First-principles data

Task: estimate the DFT-PBEsol result for the (0 1 0) surface of sinoite (disilicon dinitride oxide) (11.0 Å film).
Answer: IP 6.62 eV

Task: estimate the DFT-r2SCAN result for a two-dimensional structure of magnesium indium selenide (R-3m, #166) (2 layers).
Answer: IP 5.61 eV

Task: estimate the DFT (LDA) result for a two-dimensional structure of CdI2-type tin(IV) selenide (4 layers).
Answer: IP 5.93 eV

Task: estimate the PBE0@PBE result for the Pb3SeTe2(1 1 0) surface (I4/mmm, #139) (9.5 Å film).
Answer: IP 4.99 eV

Task: estimate the rev-vdW-DF2 result for a sheet of α-GeSe (Pnma) (1 layer).
Answer: IP 4.67 eV
When GeSe (orthorhombic layered, Pnma) is measured, the ionisation energy is 5.48 eV (XPS).

Task: estimate the PW91 result for the ordered Sc0.5In0.5N(11-20) surface (P3m1, #156) (5.3 Å film).
Answer: IP 4.46 eV

Task: estimate the DFT-PBEsol result for the Sc2AlN3(0 1 0) surface (Immm, #71) (8.9 Å film).
Answer: IP 3.91 eV

Task: estimate the DFT-PBEsol result for the α-quartz germanium oxide(0001) surface (7.6 Å film).
Answer: IP 8.24 eV

Q: What does DFT-r2SCAN give for the (1 1 0) surface of hawleyite (cadmium(II) sulfide) (8.2 Å film)?
A: The IP is 6.26 eV.
Experimentally, CdS (phase not stated) has an ionisation energy of 6.7 eV (single crystal, (110) face, 1x1 surface).

Task: estimate the DFT-PBEsol result for the Mg2AsCl(11-20) surface (R3m, #160) (4.4 Å film).
Answer: IP 5.38 eV

Q: What does DFT-r2SCAN give for the rock-salt barium sulphide(0 0 1) surface (12.9 Å film)?
A: The IP is 4.37 eV.
In the lab, BaS (cubic, Fm-3m) shows an ionisation energy of 4.9 eV (298 K, photoelectric threshold).

Task: estimate the PBE+D3(BJ) result for a sheet of InGa3Se2S2 (Pm) (1 layer).
Answer: IP 5.97 eV